First-principles data

Mo$_2$SSe$_2$Te (#6) (+2% biaxial strain in the (001) plane, other dimensions held) was studied in HSE06+D3, where its theoretical smallest direct gap equals 1.750 eV, its energy relative to the unstrained cell equals 11.03 meV/atom and its mean in-plane stress, positive in tension equals 4.282 GPa.
Within LDA, SnPb4Se4Te (R3m) (remark: doubtful: the gap is so narrow that the bands may be crossed or inverted) is found to have a theoretical smallest direct gap of 0.093 eV. Measurements on SnPb4Se4Te (alloy, Fm-3m) find a band gap of 0.14 eV (300 K, handbook value).
Within TPSS, CsAuF6 (R-3m) is found to have a theoretical smallest direct gap of 2.653 eV.
Within HSE06, MgIn$_2$GeN$_4$ (#121) is found to have a theoretical smallest direct gap of 1.956 eV.